| compound | space group | system | measured | functional | remark | result |
|---|---|---|---|---|---|---|
| fcc Pt(001) surface | - | slab thickness = 13.7 Å | Pt (Fm-3m): mean surface energy = 2.28 J/m² (at the melting point) | DFT (PBEsol) | - | surface formation energy 2.27 J m⁻² |
| In(11-20) surface | R-3m | slab thickness = 9.0 Å | In (I4/mmm): mean surface energy = 0.63 J/m² (generally measured just below melting point) | PET-MAD-S 1.6 (machine-learned potential) | - | surface formation energy 0.38 J m⁻² |
| SiGe | P1 | - | Si0.5Ge0.5 (alloy, amorphous): optical gap = 1.45 eV (film, hydrogenated a-Si,Ge:H, about 50 at.% Ge, glow discharge, Tauc plot) | HSEsol | - | calculated largest spacing between adjacent energy levels near the Fermi level 0.922 eV; calculated occupied-unoccupied gap 0.922 eV |
| hafnium niobium nitride Hf2NbN3 | Immm | (001) surface, slab thickness = 19.0 Å | - | SevenNet-0 (machine-learned potential) | - | surface formation energy 2.31 J m⁻² |
| BN | P-6m2 | two-dimensional (2D) nanosheet, 2-layer | BN (P-6m2): optical gap = 5.83 eV (film, 1 layer, UV-vis absorption) | r2SCAN+rVV10 | - | calculated bandgap energy 5.07 eV |
| magnesium cadmium zinc oxide MgCdZn4O6 | P2/m | point defect Cd_Zn (q = 0) (site 2 of 2), 24-atom supercell | - | DFT (PBEsol) | - | mean radial displacement of the defect's first coordination shell (positive outward) 0.105 Å; maximum host-atom displacement 0.111 Å |
| In2AsSb(11-20) surface | P3m1 | slab thickness = 4.5 Å | - | revPBE+D3(BJ) | - | ionization energy 5.09 eV |
| gallium aluminum nitride Ga3AlN4 | C2/m | - | - | PET-OMat-S (machine-learned potential) | - | E_f -0.33 eV/atom |
| 2H delafossite AlCuO2(11-20) surface | - | slab thickness = 4.3 Å | - | DFT (PBEsol) | - | surface formation energy 1.58 J m⁻² |
| HfZrO4 | P21/c | (001) surface, 8.0 Å film | - | DFT (PBE) | doubtful: it includes the strain energy of another functional's geometry | surface formation energy 1.49 J m⁻² |
| BiSeI(010) surface | Pnma | slab thickness = 6.3 Å | - | DFT (r2SCAN) | - | average nearest-neighbour interatomic distance 2.783 Å; distance between the top and bottom atomic planes of the slab 4.445 Å; min. internuclear distance 2.524 Å |
| lanthanum lutetium oxide La3LuO6 | P3m1 | - | - | HSE06@PBE | - | calculated bandgap energy 5.84 eV |